First-principles data

ordered Sc0.75Ga0.25N [C2/m] | r2SCAN meta-GGA | ρ_calc: 4.914 g/cm³ | average nearest-neighbour interatomic distance: 2.198 Å | lattice parameter a: 10.38 Å | lattice parameter b: 3.143 Å | unit-cell parameter c: 5.470 Å | β (conventional cell): 99.11 deg
ZrPbO3 [Pnma] | HSE06@PBE | calculated bandgap energy: 3.8 eV
CdSiMoO6 [P312], +3.6% uniaxial strain along [1-100] | DFT (PBEsol) | lowest zone-center optical phonon frequency (negative if imaginary): -32.49 cm⁻¹ | average ε∞: 5.492 | directionally averaged long-wavelength refractive index: 2.344
Al3YN4 [Cmmm], (001)-plane biaxial strain: +1.5% | DFT-LDA | calculated bandgap energy: 1.6 eV
VNb2TaO8 [P2/m], -1.5% biaxial strain in the (100) plane | PBE+U | net magnetization: 0.2 μB/atom
PbLi8O6 [R-3] | PET-OMAD-S (machine-learned potential) | volume: 9 Å³ per atom; vs measured: volume 9.24 Å³/atom (diffraction)
Mg4S2SeTe [Imma], Imma ordering, 62% unlike pairs | DFT (PBE) | E_f: -1.2 eV atom⁻¹
ordered Ge0.3Si0.7 [Imm2], under biaxial strain of +3% in the (001) plane, other dimensions fixed | r2SCAN meta-GGA | average electron effective mass: 0.27 m_0
rhombohedral CsGeBr3 [R3m], +0.75% shear deformation between [0001] and [11-20] | HSE06@PBE | calculated bandgap energy: 1.0 eV
TaVO5 [I4mm] | DFT (PBE) | volume: 17 Å³ per atom; vs measured: TaVO5 (Pnma): volume 16.19 Å³/atom (diffraction)
NiCo2MoSi8 [R3m] | SevenNet-l3i5 (machine-learned potential) | bulk modulus K: 166 GPa
WTe2, sheet | DFT (PBE) | average in-plane Young's modulus Y2D: 87.00 N/m
MnLa4LiO8 [Cmmm] | PBE+U | lattice parameter a: 5.405 Å | lattice parameter b: 12.93 Å | unit-cell parameter c: 5.405 Å
Ge2Ga2O5 [P-3m1] | rVV10 | hole effective mass mh* harmonically averaged over directions: 1.016 m_0
cubic MoBaO3, at 10 GPa | PET-MAD-S 1.6 (machine-learned potential) (remark: without LO-TO splitting) | highest optical phonon frequency at Γ: 603 cm⁻¹
InAl3C3 [P-6m2], +0.5% uniaxial strain along [0001] | DFT-LDA | volume: 13 Å³ per atom
InAlPAs [Pmm2], -0.75% biaxial strain in the (001) plane | r2SCAN+D4 | calculated minimum direct band gap: 1.622 eV
HfMnO2Br2 [Cmm2] | rev-vdW-DF2 (remark: doubtful) | hole effective mass mh* harmonically averaged over directions: 1.655 m_0
InCo6TlO8 [I4/m] | PBE+U | net magnetization: 0.0 μB/atom
ordered Ta0.25Nb0.75P [C2], ε_[100] = -1%, uniaxial | PET-OMAD-S (machine-learned potential) | volume: 15 Å³ per atom
ordered Mg0.5Zn0.5Se [P3m1] | MACE-MPA-0 (machine-learned potential) (remark: without LO-TO splitting) | highest optical phonon frequency at Γ: 300 cm⁻¹
Sn2Ag3Pd3 [Pmm2] | MACE-MPA-0 (machine-learned potential) | E_f: -0.3 eV atom⁻¹
NbHfNO3 [P2_1], (001)-plane biaxial strain: -1.5% | GLLB-SC | calculated minimum direct band gap: 4.468 eV
ordered AlAs0.5Sb0.5 [C222], ε_[100] = -4.5%, uniaxial | DFT (PBEsol) | maximum distance from Sb to its first-shell neighbors: 2.647 Å | average transverse strain: 1.599 %
CaPb2I6 [P3m1], (0001)-plane biaxial strain: -0.75% | PBE+D3(BJ) | strain perpendicular to the (0001) plane: 0.663 %
NbN [Fm-3m] | DFT (PBEsol) | lattice parameter a: 4.378 Å | ρ_calc: 8.464 g/cm³ | average nearest-neighbour interatomic distance: 2.189 Å; vs measured: a = 4.39 Å (δ, cubic), density 8.47 g/cm³ (fcc)
Sn2Au3Ag3 [R3m] | PET-OMat-S (machine-learned potential) | volume: 20 Å³ per atom
MoSe2, sheet | DFT (PBE) (remark: without LO-TO splitting) | highest optical phonon frequency at Γ: 343 cm⁻¹
GeSi2N4 [P2_1/m], ε_[010] = -1%, uniaxial | HSE06@PBE | calculated bandgap energy: 5.3 eV
Al2Ga2ScN5 [C2/m] | DFT (PBE) | ρ_calc: 5.313 g/cm³ | average nearest-neighbour interatomic distance: 2.060 Å | lattice parameter a: 9.902 Å | lattice parameter b: 3.016 Å | unit-cell parameter c: 7.393 Å | β (conventional cell): 119.2 deg
ordered Na0.5Li0.5H [P4/mmm], (001)-plane biaxial strain: -2% | GW (G0W0@PBE) | calculated bandgap energy: 5.7 eV
B6N5P [P-6m2] | MACE-MPA-0+D3(BJ) (machine-learned potential) | volume: 10 Å³ per atom